Simulation summary

Crystal & Space group & System & Method & Remark & Computed electronic band gap [eV] & measured \\
\hline
stishovite (SiO2) & P42/mnm & +2.25% shear strain between [110] and [001] & HSE06@PBE & - & 7.51 & unstrained SiO2 (P42/mnm): optical gap 8.75 eV (single crystal, 290 K, optical absorption threshold) \\
wurtzite CuCl & - & - & GW (G0W0 from PBE) & - & 1.67 & CuCl (γ): band gap 3.4 eV (direct) \\
Cd$_{2}$AsCl & R3m & - & PBE+D3 & - & 0.00 & - \\
SnPb$_{3}$Se$_{3}$Te & Pm & - & HSE06@PBE & doubtful: the step to a band edge, which was taken from another method's bands, may not hold here & 0.45 & - \\
CdAs$_{2}$O$_{6}$ & P$\bar{3}$1m & - & GW (G0W0 from PBE) & - & 4.05 & - \\
HfSn2STe4Se & - & sheet & revPBE & - & 0.00 & - \\
SrGaSiH & P3m1 & - & DFT (PBE) & - & 0.47 & - \\
LaAlO$_{3}$ & I4/mcm & - & PBE0@PBE & - & 5.94 & LaAlO3 (amorphous): band gap 5.6 eV \\